Simulation summary

When Nb2NiRu in Pmma, no. 51 (superlattice with a 2 + 2 repeat) is calculated with r²SCAN, the volume per atom is 15 A^3/atom.

When CaIrPtSi2 in P4/nmm, no. 129 is calculated with SevenNet-0 (machine-learned potential), the volume per atom is 17 A^3/atom.

When CaBeSbH in P3m1, no. 156 is calculated with r²SCAN, the volume per atom is 17 A^3/atom.

When ZrAuGa in P6_3/mmc, no. 194 is calculated with GGA-PBEsol, the volume per atom is 18 A^3/atom.

We ran GGA-PBEsol on Cr3Si-type Mo3Sn and found that its volume per atom is 16 A^3/atom.

We ran r²SCAN on Ti2Sb in P6_3/mmc, no. 194 and found that its volume per atom is 18 A^3/atom.

When HgCdSSe in R3m is calculated with Stillinger-Weber (force field), the volume per atom is 26 A^3/atom.

When Sc4CuAuZnAl in P3m1, no. 156 (superlattice with a 3 + 3 repeat) is calculated with GGA-PBEsol, the volume per atom is 18 A^3/atom.

We ran GGA-PBEsol on LaAg2AlIn in I4mm, no. 107 (superlattice with a 3 + 3 repeat) and found that its volume per atom is 22 A^3/atom.

We ran r²SCAN on MoWSiGe3 in Amm2, no. 38 (superlattice with a 1 + 1 repeat) and found that its volume per atom is 15 A^3/atom.

When Bi2Se2ICl in P3m1, no. 156 (superlattice with a 2 + 2 repeat) is calculated with rev-vdW-DF2, the volume per atom is 32 A^3/atom.

When SrCaAu2Zn2 in P2_1/c, no. 14 (superlattice with a 2 + 2 repeat) is calculated with r²SCAN, the volume per atom is 22 A^3/atom.

We ran WC on B1 PbSe and found that its volume per atom is 29 A^3/atom. As measured, it has a volume of 28.71 Å³/atom (diffraction).

When Hf4Pd in I4/mmm, no. 139 is calculated with GGA-PBEsol, the volume per atom is 20 A^3/atom.

When tetragonal BaO2 is calculated with HSE, the volume per atom is 17 A^3/atom. In experiments on it, the volume is 16.33 Å³/atom (diffraction).

When B2 MoW (superlattice with a 1 + 1 repeat) is calculated with GGA-PBEsol, the volume per atom is 15 A^3/atom.

We ran MACE-MPA-0 (machine-learned potential) on Ni6CuAu in P2/c, no. 13 (superlattice with a 2 + 2 repeat) and found that its volume per atom is 12 A^3/atom.

When MoAs2 in Cmc2_1, no. 36 is calculated with HSE, the volume per atom is 17 A^3/atom. Measurements on MoAs2 (C2) find a volume of 16.77 Å³/atom (diffraction).

When FeRuNi2Au4 in P4mm (1 + 1 superlattice) is calculated with PET-OMat-S (machine-learned potential), the volume per atom is 15 A^3/atom.

We ran GGA-PBEsol on Ba4Pt2CuAu in R3m, no. 160 (superlattice with a 1 + 1 repeat) and found that its volume per atom is 37 A^3/atom.

When LaYScGaC in Pmmm, no. 47 (superlattice with a 3 + 3 repeat) is calculated with r²SCAN, the volume per atom is 23 A^3/atom.

When φ-AgIn2 is calculated with SevenNet-0 (machine-learned potential), the volume per atom is 24 A^3/atom. As measured, it has a volume of 22.17 Å³/atom (diffraction).

When CaNiPdGeSi in P4/nmm, no. 129 (superlattice with a 1 + 1 repeat) is calculated with r²SCAN, the volume per atom is 17 A^3/atom.

When Ga2AsP in Pmc2_1, no. 26 (superlattice with a 1 + 1 repeat) is calculated with MACE-MPA-0 (machine-learned potential), the volume per atom is 22 A^3/atom.

When CuAl2-type Cr2B is calculated with HSE, the volume per atom is 9 A^3/atom. Measurements on it find a volume of 9.67 Å³/atom (diffraction).

We ran MS2 on B2 PdCu in Pm-3m and found that its volume per atom is 13 A^3/atom. When PdCu (Pm-3m) is measured, the volume is 13.34 Å³/atom (diffraction).

When FeNi4 in I4/m, no. 87 is calculated with r²SCAN, the volume per atom is 11 A^3/atom.

We ran GGA-PBEsol on LiLuPdGe in F-43m and found that its volume per atom is 16 A^3/atom.

When SnSe2 in I-42d, no. 122 is calculated with GGA-PBEsol (remark: doubtful: it relaxed to a cell whose proportions differ from the given one's by over 8%), the volume per atom is 30 A^3/atom. Experiment gives SnSe2 (P-3m1) a volume of 25.73 Å³/atom (diffraction).

When CaAuZn in Pnma, no. 62 is calculated with r²SCAN, the volume per atom is 21 A^3/atom.

We ran MACE-MPA-0+D3(BJ) (machine-learned potential) on Sr2OTe in P4/nmm, no. 129 and found that its volume per atom is 27 A^3/atom.

We ran r²SCAN on ZrTiMo2Mg2C2 in P3m1, no. 156 (superlattice with a 1 + 1 repeat) and found that its volume per atom is 16 A^3/atom.